Simulation summary

Ga2NAs (space group P-4m2), +1.5% shear strain between [110] and [001] | PET-OMat-S (machine-learned potential) | energy relative to the unstrained cell: 0.778 meV/atom | shear stress: 0.958 GPa
Ag2SnSe2Te (space group Cmc2_1, orthorhombic) | PBEsol | bulk modulus: 49 GPa
CsSnSb (space group P3m1) | HSEsol | volume: 39.8 Å³ per atom
α-PbO2-type SnO2, under biaxial strain of +1.6% in the (001) plane | PBEsol | volume: 12.2 Å³ per atom [experiment: unstrained SnO2 (P42/mnm): volume = 11.97 Å³/atom (diffraction)]